Calculated properties

Calculations on C2 N4 Ti3 Zr3 (Pmm2) with rVV10 (remark: doubtful: it includes the strain energy of another functional's geometry) yield a ΔH_f of -1.46 eV/atom.
Calculations on the Mg-Pt-In compound Mg3Pt2In2 (R-3m) (on the lattice of Mg3Ni2In2) with r2SCAN yield a bulk modulus B_0 of 139 GPa.
With HSE12s, we obtain for the Fe-Pt-Ni compound Fe5Pt4Ni (P4/mmm) (-0.75% uniaxial strain along [001]) a theoretical band gap E_g of 0.00 eV.
Calculations on Mg2Hg6S5Se3 (P3m1) (-1.2% biaxial strain in the (11-20) plane) with r2SCAN yield an elastic strain energy of 1.605 meV per atom and a ⟨σ_∥⟩ (tension positive) of -0.797 GPa.
Calculations on the Nb-Fe compound NbFe2 (Fd-3m) with WC yield an electronic DOS in a window of about ±0.2 eV centered on the Fermi energy of 1.336 states/eV per atom, a spin polarisation of the electronic states near the Fermi level of -0.61 % and a maximum local spin moment of 0.963 μ_B.
Calculations on CaAu4In2Sn (R-3m) with PBEsol (remark: without LO-TO splitting) yield a highest-frequency Γ mode without LO–TO splitting of 190 cm⁻¹.
Calculations on K2 S1 Se3 Ta2 (P3m1) with HSE06 yield a ΔH_f of -1.10 eV/atom.
Calculations on HfV2N (Cmc21) with MACE-MPA-0 (machine-learned potential) yield a bulk modulus B_0 of 180 GPa.
With WC, we obtain for LaFeO3 (lanthanum iron oxide) (Pm-3m) a magnetic moment per atom of 0.59 μB/atom. In the lab, LaFeO3 (orthorhombic perovskite, Pnma) shows a saturation moment per atom of 0.0088 μB (single crystal, in a saturating field, weak ferromagnetic moment of canted antiferromagnet).
Calculations on MgCd3O4 (magnesium cadmium oxide) (Cmmm) (Immm order) with HSE06 yield a ΔH_f of -1.42 eV/atom.
With LDA, we obtain for the Sc-Ir-Cd compound ScIr2Cd (Fm-3m) a theoretical band gap E_g of 0.00 eV.
Calculations on Pb5 S1 Se5 (C2/m) with HSE06 (remark: doubtful: it includes the strain energy of another functional's geometry) yield a ΔH_f of -0.40 eV/atom.
Calculations on AgAuAl (Amm2) with SCAN (remark: doubtful: it includes the strain energy of another functional's geometry) yield a ΔH_f of -0.33 eV/atom.
With GW (G₀W₀@HSE06), we obtain for Br1 I3 In2 La2 O4 (I4mm) a theoretical direct band gap of 2.068 eV.
Calculations on a sheet of ZrO2 with PBEsol yield an in-plane ⟨Y_2D⟩ of 157.7 N/m.
Calculations on the Sc-Pd-Zn compound Sc5PdZn4 (P4/mmm) with HSE06 (remark: doubtful: it includes the strain energy of another functional's geometry) yield a ΔH_f of -0.53 eV/atom.
With r2SCAN, we obtain for Hf1 Ni2 Ru2 Ti2 Zr1 (P-4m2) (remark: without LO-TO splitting) a highest-frequency Γ mode without LO–TO splitting of 277 cm⁻¹.
With PET-OMat-S+D3(BJ) (machine-learned potential), we obtain for C4H5F3O3 (P-1) (at 6 GPa) an atomic volume of 7.9 Å³ per atom. As measured, C4H5F3O3 (P-1) at ambient pressure has a volume of 9.98 Å³/atom (100 K, diffraction).
With HSE12s, we obtain for the Sr-Ca-Sn compound Sr3Ca3Sn10 (C2) an electronic DOS in a window of about ±0.4 eV centered on the Fermi energy of 0.345 states/eV per atom.
Calculations on α-Ti with PBEsol+DMFT yield a theoretical band gap E_g of 0.00 eV. Experimentally, it has a band gap of 0 eV (a metal, no gap).
Calculations on YAlCl6 (C2) (-1% biaxial strain in the (001) plane) with rev-vdW-DF2 yield a CBM effective mass of 1.15 m₀.
With r2SCAN, we obtain for the Sc-Co-Cu-Al compound Sc3CoCu2Al3 (P-62m) a ΔH_f of -0.47 eV/atom.
With PBEsol, we obtain for Ag1 Be1 Na1 Se4 Si1 (I-4) (I-4 order with 33% unlike pairs) a ΔH_f of -0.48 eV/atom.
Calculations on Bi1 Sb3 Y4 (Cmmm) with PBEsol yield an electronic DOS in a window of about ±0.4 eV centered on the Fermi energy of 0.155 states/eV per atom and a relative energy E_rel (reference: I4/mmm ordering) of -0.921 meV per atom.
With GAM, we obtain for Sc4PbTe3 (scandium lead telluride) (Pm-3m) a ΔH_f of -0.37 eV/atom.
Calculations on A15 Zr3Au (-1% biaxial strain in the (110) plane) with r2SCAN yield an atomic volume of 20.7 Å³ per atom. Measurements on unstrained Zr3Au (Pm-3n) find a volume of 20.64 Å³/atom (diffraction).
With PBEsol, we obtain for B2 O6 Tl1 Y1 (R-3) an atomic volume of 11.6 Å³ per atom.
Calculations on Cs3GaF6 (cesium gallium fluoride) (I4/mmm) with SevenNet-l3i5+D3(BJ) (machine-learned potential) (remark: without LO-TO splitting) yield a highest-frequency Γ mode without LO–TO splitting of 501 cm⁻¹.
Calculations on ScPb2TaO6 (scandium lead tantalum oxide) (P21/c) with HSE06 yield a theoretical band gap E_g of 3.60 eV.
Calculations on Al3 Mg3 O14 Si2 Ta1 (P321) with MACE-MPA-0 (machine-learned potential) yield a lowest q = 0 optical phonon frequency ν_opt (minus sign if imaginary) of -139.3 cm⁻¹.
Calculations on Sc3CoAl (P63/mmc) (on the lattice of Sc3CoIn) with r2SCAN yield an electronic DOS in a window of about ±0.2 eV centered on the Fermi energy of 0.874 states/eV per atom.
With BEEF-vdW, we obtain for the Fe-Sn compound Fe7Sn (I4/mmm) a ΔH_f of 0.03 eV/atom.